At the GGA-PBE level, Ti2HfCN2 (I4mm) shows a DOS near E_F (about ±0.2 eV) of 0.316 states/eV per atom.
At the r2SCAN meta-GGA level, CsZnCl3 (Pm-3m, no. 221) shows an enthalpy of formation of -1.71 eV per atom.
According to GGA-PBEsol, cooperite (platinum(II) sulfide) (at 2.5 GPa) has a VRH shear modulus G of 32.09 GPa, an E_VRH of 90.28 GPa, a c11 of 223.3 GPa, a c12 of 75.24 GPa and a c13 of 154.8 GPa.
According to GGA-PBEsol, ZnSiN2 (R-3m) (+1.5% uniaxial strain along [1-100]) has a B_0 of 243 GPa.
At the CHGNet 0.3.0 (machine-learned potential) level, ordered Mg0.5Zn0.5O (P-6m2, no. 187) shows a mean atomic volume of 11.6 A^3/atom.
At the PBEsol on HSE06 bands + SOC level, B3N2P (I-4m2, no. 119) (-1% biaxial strain parallel to (100)) (remark: doubtful) shows a hole mobility μ_h at 300 K (averaged over directions) of 196.5 cm2/V·s and a μ_h,⊥ (⊥ to strained plane, T = 300 K) of 10.60 cm2/V·s.
At the HSE06@PBE level, beryllium telluride (BeTe) (F-43m, no. 216) (+2.25% biaxial strain parallel to (001)) shows a theoretical energy band gap of 2.31 eV. Measurements on unstrained BeTe (F-43m) find a band gap of 2.8 eV (indirect).
According to PET-MAD-S 1.6 (machine-learned potential), YPt2 (Fd-3m) has a mean atomic volume of 18.6 A^3/atom. As measured, YPt2 (Fd-3m) has a volume of 18.34 Å³/atom (diffraction).
According to LAK, cadmium telluride (CdTe) has a mean atomic volume of 37.5 A^3/atom. When it is measured, the volume is 34.01 Å³/atom (diffraction).
At the GGA-PBEsol level, monoclinic zirconia (P21/c, no. 14) (at 12 GPa) shows a longest O–neighbour distance in the first coordination sphere of 2.196 Å and a relative volume variation of -7.680 %.
According to GGA-PBEsol, A15 Mo3Ge (Pm-3n, no. 223) has a longitudinal wave speed c_L in a polycrystal of 6.524 km s⁻¹, a polycrystalline transverse sound velocity of 3.581 km s⁻¹ and a Debye temperature from elastic wave velocities of 484.8 K. Measurements on it find a Debye temperature of 510 K (polycrystal, calorimetric, low-temperature specific heat).
According to GGA-PBEsol, AgPdSn2 (P-3m1, no. 164) (constrained to the AgCuSn2 lattice) has a mean nearest-neighbour (NN) spacing of 2.683 Å and a mean bond length between the Pd site and its 8 nearest neighbours of 2.699 Å.